Simulation summary

## CdPd [P4/mmm]
PET-OMat-S (machine-learned potential) results
V/N: 18 Å³ per atom
experiment: volume 16.64 Å³/atom (diffraction)

## Hg2Zn3Se5 [Imm2]
SevenNet-0 (machine-learned potential) results
V/N: 26 Å³ per atom

## Ta3MnRu2 [P4/mmm]
r²SCAN results
V/N: 15 Å³ per atom

## Na2AgCl3 [I4/mmm]
r²SCAN results
V/N: 22 Å³ per atom

## NiRh3B2 [C2/m]
PET-OMat-S (machine-learned potential) results
V/N: 11 Å³ per atom

## Li2IrSi3 [P63/mmc]
r²SCAN results
V/N: 14 Å³ per atom

## Ga2SrS4 [I422]
GGA-PBEsol results
remark: doubtful: two programs disagree under PBEsol
V/N: 23 Å³ per atom

## Co8Fe4SiGe3 [Pm-3m]
GGA-PBEsol results
V/N: 11 Å³ per atom

## Al4Rh2CoMn [I4mm]
GGA-PBEsol results
V/N: 13 Å³ per atom

## ScTl5S4 [C2/m]
rVV10 results
V/N: 28 Å³ per atom

## Ba2PN3 [Cmcm]
PET-OMat-S (machine-learned potential) results
V/N: 18 Å³ per atom

## TiHf2Si2 [P4/mbm]
GGA-PBEsol results
V/N: 17 Å³ per atom

## InCo4O8 [F-43m]
PET-OMat-S (machine-learned potential) results
V/N: 11 Å³ per atom

## Pb3STeSe [C2]
HSE results
V/N: 30 Å³ per atom

## Tb3Tl2RbS6 [C2/m]
MACE-MPA-0+D3(BJ) (machine-learned potential) results
V/N: 26 Å³ per atom

## PdNi5Si3 [Amm2]
HSEsol results
V/N: 11 Å³ per atom

## Al5NiCo4 [P4/mmm]
SevenNet-0 (machine-learned potential) results
V/N: 12 Å³ per atom

## In6Al2Sb3P3As2 [Cm]
r²SCAN results
V/N: 28 Å³ per atom

## WSrO4 [Cmc21]
r²SCAN results
V/N: 13 Å³ per atom

## Sn2HfGeO8 [Cmmm]
GGA-PBEsol results
V/N: 12 Å³ per atom

## NbAu4 [R-3m]
GGA-PBEsol results
V/N: 17 Å³ per atom

## Mo2Ti2C3 [P-1]
GGA-PBEsol results
V/N: 11 Å³ per atom

## NbMo4 [I4/m]
r2SCAN+rVV10 results
V/N: 16 Å³ per atom

## LaYSi2O7 [C2]
r²SCAN results
V/N: 14 Å³ per atom

## Cd3Hg2Se2Te3 [Cm]
HSE results
V/N: 33 Å³ per atom

## CuSrO4 [P-1]
r²SCAN results
V/N: 13 Å³ per atom

## ScNa2SbSe3S [Pm]
GGA-PBEsol results
V/N: 23 Å³ per atom

## AuCsF6 [R-3]
r²SCAN results
V/N: 18 Å³ per atom

## MoCrCN [P3m1]
GGA-PBEsol results
V/N: 9 Å³ per atom

## NiPdSb4 [P21/c]
GGA-PBEsol results
V/N: 21 Å³ per atom

## Nb2Zr2C3 [R-3m]
GGA-PBEsol results
V/N: 13 Å³ per atom

## Ni2Hf3Si3Ge [Cm]
HSE results
V/N: 15 Å³ per atom